At the GW (G₀W₀@HSE06) level, Mg3N4SnSr (Cm) shows a theoretical Eg of 2.5 eV. At the LDA level, CuO4Sn3 (Amm2) shows a density of states N(E) averaged over approximately EF ± 0.2 eV of 0.250 states/eV per atom, a GH of 25.14 GPa, a Young's modulus E in the Hill approximation of 62.79 GPa and a Poisson's ratio (Voigt–Reuss–Hill average) of 0.248. At the HSE06+D3 level, Cu2C4N2H4IBr (P1) shows a theoretical Eg of 2.0 eV. When AlP (F-43m) is measured, the smallest direct gap is 3.6 eV (cubic, 4.2 K, at Γ point). At the DD-r2SCANH level, zinc blende AlP shows a theoretical minimum direct band gap of 4.551 eV. At the PBEsol level, Au4ScY3 (P4/mmm) shows a density of states N(E) averaged over approximately EF ± 0.2 eV of 0.665 states/eV per atom, a GH of 38.09 GPa, a Young's modulus E in the Hill approximation of 101.5 GPa, a C11 of 147.6 GPa, a C12 of 72.94 GPa and a C13 of 79.71 GPa. According to optB88-vdW, Au2MgSiTe4 (I-42m) has a theoretical Eg of 0.0 eV. At the PBEsol level, PtRuW2 (I4/mmm) shows a Debye temperature ΘD from the average sound velocity of 417.6 K. According to PBEsol, Al2O6PbZr (P-3m1) has an average electron effective mass of 1.42 m_0. According to OFR2, GaK2Se6Tl (Cm) (remark: doubtful: the gap is so narrow that the bands may be inverted) has an average electron effective mass of 0.52 m_0. At the HISS level, As3PdZr2 (P-4m2) shows a V/N of 19 Å^3/atom. According to HSE06, ordered RbLiTe0.25Se0.75 (I4mm) has a theoretical Eg of 3.2 eV. At the r2SCAN level, ScSi2 (P6/mmm) shows an in-plane ρλ product of 6.886 10⁻¹⁶ Ω m² and a ρ × λ parallel to the c axis of 10.95 10⁻¹⁶ Ω m². At the PBEsol level, AuBaPSr (F-43m) (remark: doubtful) shows a static dielectric constant ε0 of 40. At the PET-MAD-S 1.6 (machine-learned potential) level, ordered Zr0.5Ti0.5CoCuIn (P-4m2) (remark: without LO-TO splitting) shows a highest optical phonon frequency at Γ of 230 cm⁻¹. In the lab, Ga4PAs3 (alloy, F-43m) shows a band gap of 1.72 eV (film, photoluminescence). According to HSEsol, Ga4PAs3 (Amm2) has a theoretical minimum direct band gap of 1.568 eV. At the mBJ level, BaPb2SrO4 (Cmmm) (remark: doubtful) shows an average electron effective mass of 0.25 m_0. According to PET-OMat-S+D3(BJ) (machine-learned potential), S3Se3SnW2 (Cm) (-0.8% isotropic strain within the (001) plane) has a V/N of 20 Å^3/atom. At the PET-OMat-S (machine-learned potential) level, AlFeIrTa (F-43m) shows a GH of 47.57 GPa, a Young's modulus E in the Hill approximation of 133.7 GPa, a C11 of 250.9 GPa, a C12 of 225.0 GPa, a C44 of 104.5 GPa and a Poisson's ratio (Voigt–Reuss–Hill average) of 0.405. At the r2SCAN+rVV10 level, Bi2Se2SnTe2 (R3m) (+1.6% isotropic strain within the (0001) plane) shows a V/N of 32 Å^3/atom. According to MS-B86bl, CoEuMnP2 (I-4m2) has a net magnetization of 1.4 Bohr magnetons per atom. At the HSE06 level, Ag2GeTe2S (Cmc21) shows a theoretical minimum direct band gap of 0.952 eV. According to TM, Ge2LaPdSi (I4mm) has a V/N of 19 Å^3/atom. At the HSE06 level, NbTa4V2 (Cmmm) shows a formation energy from the elements of 0.0 eV/atom. At the r2SCAN50 level, CsErS2 (R-3m) shows a net magnetization of 0.8 Bohr magnetons per atom.